At the HSE06@PBE level, C1 Ge2 O6 (space group C2, No. 5) (sheared by +1.5% between the [010] and [100] axes) shows a calculated energy band gap of 5.70 eV.
At the PBE0 level, Ga1 In1 N2 (space group P3m1, No. 156) shows a calculated energy band gap of 1.92 eV. As measured, In0.5Ga0.5N (alloy, wurtzite, P63mc) has a band gap of 1.75 eV (film, 295 K, optical absorption).
According to BLYP, CuAu-I-type PtMn has a calculated energy band gap of 0.00 eV. Experimentally, it has a band gap of 0 eV (metallic, no gap).
At the DFT-PBE level, Ge2 Ni1 Pd1 (space group Pmn2_1, No. 31) (uniaxial [010] strain of +1.2%) shows a calculated energy band gap of 0.00 eV.